1. Hf6NiGa2 (P-62m): r2SCAN (remark: metallic, and in good metals electrons carry most of the heat) PBEsol+SOC carrier thermal conductivity LσT at 300 K 8.5 W/(m·K), ratio of bulk modulus to shear modulus 1.77, longitudinal wave speed c_L 4.30 km s⁻¹, transverse speed of sound 2.44 km s⁻¹, average elastic wave velocity v_m 2.71 km s⁻¹, Debye characteristic temperature 302 K, κ_min 0.71 W/(m·K)
2. ZrAl2Si (I-4m2): r2SCAN (remark: metallic, and in good metals electrons carry most of the heat) electronic thermal conductivity LσT at 300 K (Wiedemann–Franz) 22 W/(m·K), ratio of bulk modulus to shear modulus 1.28, longitudinal wave speed c_L 7.37 km s⁻¹, transverse speed of sound 4.55 km s⁻¹, average elastic wave velocity v_m 5.02 km s⁻¹, Debye characteristic temperature 588 K, κ_min 1.4 W/(m·K)
3. Bi2SbTe (R-3m): r2SCAN+rVV10 (remark: metallic, and in good metals electrons carry most of the heat) PBEsol+SOC carrier thermal conductivity LσT at 300 K 34 W/(m·K), ratio of bulk modulus to shear modulus 5.03, longitudinal wave speed c_L 2.89 km s⁻¹, transverse speed of sound 1.15 km s⁻¹, average elastic wave velocity v_m 1.30 km s⁻¹, Debye characteristic temperature 121 K, κ_min 0.28 W/(m·K)
4. Mn4CoAl5 (P4/mmm): r2SCAN (remark: metallic, and in good metals electrons carry most of the heat) electronic thermal conductivity at 300 K from the Wiedemann–Franz law (PBEsol) 39 W/(m·K), ratio of bulk modulus to shear modulus 1.18, longitudinal wave speed c_L 6.38 km s⁻¹, transverse speed of sound 4.02 km s⁻¹, average elastic wave velocity v_m 4.42 km s⁻¹, Debye characteristic temperature 555 K, κ_min 1.4 W/(m·K)
5. LaRhPt (Imma): r2SCAN (remark: metallic, and in good metals electrons carry most of the heat) electronic thermal conductivity LσT at 300 K (Wiedemann–Franz) 18 W/(m·K), ratio of bulk modulus to shear modulus 2.94, longitudinal wave speed c_L 4.21 km s⁻¹, transverse speed of sound 2.04 km s⁻¹, average elastic wave velocity v_m 2.29 km s⁻¹, Debye characteristic temperature 254 K, κ_min 0.64 W/(m·K)
6. Ti4C3O (R-3m): r2SCAN (remark: metallic, and in good metals electrons carry most of the heat) electronic thermal conductivity LσT at 300 K (Wiedemann–Franz) 19 W/(m·K), ratio of bulk modulus to shear modulus 1.49, longitudinal wave speed c_L 9.58 km s⁻¹, transverse speed of sound 5.70 km s⁻¹, average elastic wave velocity v_m 6.31 km s⁻¹, Debye characteristic temperature 868 K, κ_min 2.5 W/(m·K)
7. V3Mo3Ge2 (R32): r2SCAN (remark: metallic, and in good metals electrons carry most of the heat) electronic thermal conductivity LσT at 300 K (Wiedemann–Franz) 15 W/(m·K), ratio of bulk modulus to shear modulus 1.81, longitudinal wave speed c_L 6.78 km s⁻¹, transverse speed of sound 3.83 km s⁻¹, average elastic wave velocity v_m 4.26 km s⁻¹, Debye characteristic temperature 525 K, κ_min 1.4 W/(m·K)
8. LaNiSi2 (R-3m): r2SCAN (remark: metallic, and in good metals electrons carry most of the heat) electronic thermal conductivity LσT at 300 K (Wiedemann–Franz) 38 W/(m·K), ratio of bulk modulus to shear modulus 1.75, longitudinal wave speed c_L 5.96 km s⁻¹, transverse speed of sound 3.40 km s⁻¹, average elastic wave velocity v_m 3.77 km s⁻¹, Debye characteristic temperature 427 K, κ_min 1.0 W/(m·K); vs observed: LaNiSi2 (Cmcm): Debye temperature 451 K (calorimetric, low-temperature heat capacity)
9. Zr3TaC2N2 (R-3m): r2SCAN (remark: metallic, and in good metals electrons carry most of the heat) electronic thermal conductivity LσT at 300 K (Wiedemann–Franz) 39 W/(m·K), ratio of bulk modulus to shear modulus 1.48, longitudinal wave speed c_L 7.68 km s⁻¹, transverse speed of sound 4.58 km s⁻¹, average elastic wave velocity v_m 5.07 km s⁻¹, Debye characteristic temperature 659 K, κ_min 1.8 W/(m·K)
10. Hf2Zr2O (P4/mmm): r2SCAN (remark: metallic, and in good metals electrons carry most of the heat) electronic thermal conductivity at 300 K from the Wiedemann–Franz law (PBEsol) 40 W/(m·K), ratio of bulk modulus to shear modulus 1.77, longitudinal wave speed c_L 4.92 km s⁻¹, transverse speed of sound 2.79 km s⁻¹, average elastic wave velocity v_m 3.10 km s⁻¹, Debye characteristic temperature 349 K, κ_min 0.84 W/(m·K)
11. LaV2Si2C (P4/mmm): r2SCAN (remark: metallic, and in good metals electrons carry most of the heat) electronic thermal conductivity LσT at 300 K (Wiedemann–Franz) 18 W/(m·K), ratio of bulk modulus to shear modulus 1.32, longitudinal wave speed c_L 7.26 km s⁻¹, transverse speed of sound 4.46 km s⁻¹, average elastic wave velocity v_m 4.92 km s⁻¹, Debye characteristic temperature 586 K, κ_min 1.4 W/(m·K)
12. DyIr2Si2 (I4/mmm): r2SCAN (remark: metallic, and in good metals electrons carry most of the heat) electronic thermal conductivity LσT at 300 K (Wiedemann–Franz) 40 W/(m·K), ratio of bulk modulus to shear modulus 1.65, longitudinal wave speed c_L 5.30 km s⁻¹, transverse speed of sound 3.07 km s⁻¹, average elastic wave velocity v_m 3.41 km s⁻¹, Debye characteristic temperature 400 K, κ_min 0.99 W/(m·K)
13. Sr10Si10O (Immm): r2SCAN (remark: metallic, and in good metals electrons carry most of the heat) electronic thermal conductivity LσT at 300 K (Wiedemann–Franz) 1.9 W/(m·K), ratio of bulk modulus to shear modulus 1.37, longitudinal wave speed c_L 5.25 km s⁻¹, transverse speed of sound 3.19 km s⁻¹, average elastic wave velocity v_m 3.52 km s⁻¹, Debye characteristic temperature 352 K, κ_min 0.73 W/(m·K)
14. NdGeSi (Imma): r2SCAN (remark: metallic, and in good metals electrons carry most of the heat) electronic thermal conductivity LσT at 300 K (Wiedemann–Franz) 28 W/(m·K), ratio of bulk modulus to shear modulus 3.18, longitudinal wave speed c_L 4.20 km s⁻¹, transverse speed of sound 1.98 km s⁻¹, average elastic wave velocity v_m 2.23 km s⁻¹, Debye characteristic temperature 237 K, κ_min 0.58 W/(m·K)
15. Hf2MoCu (P4/mmm): r2SCAN (remark: metallic, and in good metals electrons carry most of the heat) electronic thermal conductivity LσT at 300 K (Wiedemann–Franz) 28 W/(m·K), ratio of bulk modulus to shear modulus 2.68, longitudinal wave speed c_L 4.17 km s⁻¹, transverse speed of sound 2.08 km s⁻¹, average elastic wave velocity v_m 2.34 km s⁻¹, Debye characteristic temperature 268 K, κ_min 0.69 W/(m·K)
16. FePt4 (I4/m): r2SCAN (remark: metallic, and in good metals electrons carry most of the heat) electronic thermal conductivity at 300 K from the Wiedemann–Franz law (PBEsol) 22 W/(m·K), ratio of bulk modulus to shear modulus 3.24, longitudinal wave speed c_L 4.32 km s⁻¹, transverse speed of sound 2.02 km s⁻¹, average elastic wave velocity v_m 2.27 km s⁻¹, Debye characteristic temperature 275 K, κ_min 0.77 W/(m·K)
17. HfRuGa5 (P4/mmm): r2SCAN (remark: metallic, and in good metals electrons carry most of the heat) electronic thermal conductivity LσT at 300 K (Wiedemann–Franz) 30 W/(m·K), ratio of bulk modulus to shear modulus 2.47, longitudinal wave speed c_L 4.60 km s⁻¹, transverse speed of sound 2.36 km s⁻¹, average elastic wave velocity v_m 2.64 km s⁻¹, Debye characteristic temperature 308 K, κ_min 0.79 W/(m·K)
18. Ba2Au3Si (Pmm2): r2SCAN (remark: metallic, and in good metals electrons carry most of the heat) electronic thermal conductivity at 300 K from the Wiedemann–Franz law (PBEsol) 12 W/(m·K), ratio of bulk modulus to shear modulus 2.63, longitudinal wave speed c_L 3.01 km s⁻¹, transverse speed of sound 1.52 km s⁻¹, average elastic wave velocity v_m 1.70 km s⁻¹, Debye characteristic temperature 167 K, κ_min 0.37 W/(m·K)
19. Sc2GeN (P63/mmc): r2SCAN (remark: metallic, and in good metals electrons carry most of the heat) electronic thermal conductivity LσT at 300 K (Wiedemann–Franz) 18 W/(m·K), ratio of bulk modulus to shear modulus 1.48, longitudinal wave speed c_L 7.22 km s⁻¹, transverse speed of sound 4.30 km s⁻¹, average elastic wave velocity v_m 4.76 km s⁻¹, Debye characteristic temperature 570 K, κ_min 1.4 W/(m·K)
20. YCuZnAl2 (I4mm): r2SCAN (remark: metallic, and in good metals electrons carry most of the heat) electronic thermal conductivity LσT at 300 K (Wiedemann–Franz) 77 W/(m·K), ratio of bulk modulus to shear modulus 1.67, longitudinal wave speed c_L 5.80 km s⁻¹, transverse speed of sound 3.34 km s⁻¹, average elastic wave velocity v_m 3.71 km s⁻¹, Debye characteristic temperature 425 K, κ_min 1.0 W/(m·K)
21. Li2MgIn (Fm-3m): r2SCAN (remark: metallic, and in good metals electrons carry most of the heat) electronic thermal conductivity LσT at 300 K (Wiedemann–Franz) 82 W/(m·K), ratio of bulk modulus to shear modulus 1.37, longitudinal wave speed c_L 4.39 km s⁻¹, transverse speed of sound 2.67 km s⁻¹, average elastic wave velocity v_m 2.95 km s⁻¹, Debye characteristic temperature 332 K, κ_min 0.77 W/(m·K)
22. Co2FeSi (P4/mmm): r2SCAN (remark: metallic, and in good metals electrons carry most of the heat) electronic thermal conductivity at 300 K from the Wiedemann–Franz law (PBEsol) 56 W/(m·K), ratio of bulk modulus to shear modulus 2.05, longitudinal wave speed c_L 6.72 km s⁻¹, transverse speed of sound 3.66 km s⁻¹, average elastic wave velocity v_m 4.08 km s⁻¹, Debye characteristic temperature 546 K, κ_min 1.6 W/(m·K)
23. LaPdZnGe2 (I-4m2): r2SCAN (remark: metallic, and in good metals electrons carry most of the heat) electronic thermal conductivity LσT at 300 K (Wiedemann–Franz) 26 W/(m·K), transverse speed of sound 2.45 km s⁻¹, average elastic wave velocity v_m 2.73 km s⁻¹, Debye characteristic temperature 303 K, κ_min 0.73 W/(m·K)
24. YAu (Cmcm): r2SCAN (remark: metallic, and in good metals electrons carry most of the heat) PBEsol+SOC carrier thermal conductivity LσT at 300 K 23 W/(m·K), ratio of bulk modulus to shear modulus 5.05, longitudinal wave speed c_L 3.37 km s⁻¹, transverse speed of sound 1.33 km s⁻¹, average elastic wave velocity v_m 1.51 km s⁻¹, Debye characteristic temperature 156 K, κ_min 0.41 W/(m·K)